When rocksalt ZnS (-2.4% biaxial strain in (001), no Poisson relaxation) is calculated with DFT (r2SCAN), the refractive index at 193 nm is 1.889 and the extinction coefficient at 193 nm is 2.646. Experimentally, unstrained ZnS (β, F-43m) has a refractive index of 2.4.
We ran rSCAN on PbSi5CGe5 (space group P3m1) (remark: doubtful: it includes the strain energy of another functional's geometry) and found that its formation energy is 0.33 eV/atom.
When CuSiP₂ (space group Ima2) is calculated with DFT (PBEsol), the density of states within about 0.4 eV of the Fermi level is 0.305 states/eV per atom.
When InCdCrBr6 (space group P312) is calculated with DFT (PBEsol), the calculated band gap is 0.83 eV.
We ran SevenNet-l3i5 (machine-learned potential) on ordered BaHf₀.₇₅Ti₀.₂₅O₃ (space group Amm2) and found that its bulk modulus is 145 GPa.
When AlRuCaBaO₆ (space group F-43m) is calculated with SCAN (remark: not the ground state; doubtful: it includes the strain energy of another functional's geometry), the formation energy is -2.61 eV/atom.
We ran DFT (PBEsol) on PbO₂ (space group I4₁/amd) and found that its volume is 16.2 Å³/atom. Experiment gives PbO2 (P42/mnm) a volume of 13.88 Å³/atom (diffraction).
When ordered Na₀.₅Li₀.₅PbCl₃ (space group R3) is calculated with MACE-MPA-0 (machine-learned potential) (remark: without LO-TO splitting), the highest zone-center phonon is 219 cm-1.
When Ni₃Co₃FeMn (space group P4mm) is calculated with DFT (PBEsol), the magnetic moment is 1.35 μB/atom.
We ran hybrid DFT (HSE06) on GaInCuAgSe₄ (space group I-4) ((100) in-plane biaxial strain of +2%) and found that its calculated smallest direct gap is 1.042 eV, its energy relative to the unstrained cell is 3.643 meV/atom and its mean in-plane stress, positive in tension is 1.190 GPa.
We ran MS-PBEl on ζ′-SnAu₅ (strained +4.5% in shear between [0001] and [1-100]) and found that its reflectance at 589 nm is 69.30 %, its refractive index at 589 nm is 1.804, its extinction coefficient at 589 nm is 3.955, its refractive index at 193 nm is 1.612 and its extinction coefficient at 193 nm is 1.731.
When alpha′-InAg₃ (+2.4% [110] uniaxial strain) is calculated with DFT (r2SCAN), the density of states within about 0.2 eV of the Fermi level is 0.281 states/eV per atom, the mean Fermi velocity is 12.70 10⁵ m/s, the energy relative to the unstrained cell is 1.616 meV/atom and the uniaxial stress, positive in tension is 1.321 GPa.
When ordered Mg₀.₂₅Hg₀.₂₅Zn₀.₅Te (space group Amm2) ((010) in-plane biaxial strain of +1%) is calculated with DFT (r2SCAN), the volume is 31.9 Å³/atom.
When Al₃SbO₇ (space group R3m) is calculated with DFT (r2SCAN), the calculated smallest direct gap is 2.886 eV.
When InAlS3 (space group P63/mmc) (-1% biaxial strain in the (10-10) plane) is calculated with DFT (PBEsol) (remark: doubtful), the mean electronic relative permittivity is 7.637 and the long-wavelength refractive index (mean over directions) is 2.764.
When Fe2PdNi6 (space group C2/m) is calculated with hybrid DFT (HSE06), the density of states within about 0.2 eV of the Fermi level is 0.324 states/eV per atom, the spin polarisation near the Fermi level is -31.77 % and the largest spin moment on one atom is 3.454 μB.